DFT results

optPBE-vdW predicts that tetradymite-type Sb2SeTe2 (R-3m) (remark: doubtful: the gap is so narrow that the bands may be crossed or inverted) has a calculated band-gap energy of 0.06 eV. As measured, Sb2SeTe2 (R-3m) has a band gap of 0.34 eV (296 K, optical transmission).
r2SCAN+D3(BJ) predicts that orthorhombic BeZn3SeTe3 (Pmm2, #25) has an ε∞ (isotropic average) of 7.332 and a mean long-wavelength refractive index of 2.708.
optB88-vdW gives tetragonal Ca2Sn2SiP (P4mm, #99) (constrained to the Ca2Sn2AsP lattice) a DOS within ~0.2 eV of EF of 0.418 states/eV per atom.
LAK predicts that A15 Nb3Sn (Pm-3n) has a DOS within ~0.2 eV of EF of 1.397 states/eV per atom.
PET-OMAD-S+D3(BJ) (machine-learned potential) predicts that CaMgSbCl (R-3m) has an incompressibility of 46 GPa.
PET-OMAD-S (machine-learned potential) predicts that monoclinic Sc6AlGaSi4 (C2/m, #12) (-0.8% isotropic strain within the (001) plane) has a mean atomic volume of 18.0 Å^3/atom.
r2SCAN predicts that monoclinic SrTiP2O8 (C2/m, #12) has an enthalpy of formation of -2.95 eV/atom.
LDA gives HfPdZn2 (F-43m) an enthalpy of formation of -0.44 eV/atom.
PET-MAD-S 1.6 (machine-learned potential) predicts that tetragonal Ge2C (I-4m2, #119) has a mean atomic volume of 15.0 Å^3/atom.
PBEsol predicts that trigonal Mn2Co (P-3m1, #164) (remark: doubtful) has a mean atomic volume of 11.1 Å^3/atom.
r2SCAN gives monoclinic YAgSe2 (C2/m, #12) (remark: doubtful) a CBM effective mass of 0.83 m₀.
SCAN+rVV10 gives orthorhombic Hf6TeSe3 (Amm2, #38) an enthalpy of formation of -0.92 eV/atom.
AM05 gives hexagonal Tl2Ag2SeTe (P-6m2, #187) (remark: without LO-TO splitting) a highest Γ-point phonon frequency of 174 cm-1.
r2SCAN gives tetragonal Al4PAs2Sb (P-42m, #111) an enthalpy of formation of -0.52 eV/atom.
PBEsol predicts that SrSnHgO2Br2 (Cm) (remark: doubtful) has a directional harmonic mean hole mass ⟨1/mh*⟩⁻¹ of 1.491 m₀.
SevenNet-l3i5 (machine-learned potential) predicts that tetragonal CeCoSiGe2 (I4mm, #107) has a highest Γ-point phonon frequency of the simulation cell of 414.8 cm-1 and a formation energy referenced to the I4mm phases of CeCoGe3 and CeCoSi3 of 22.29 meV atom⁻¹.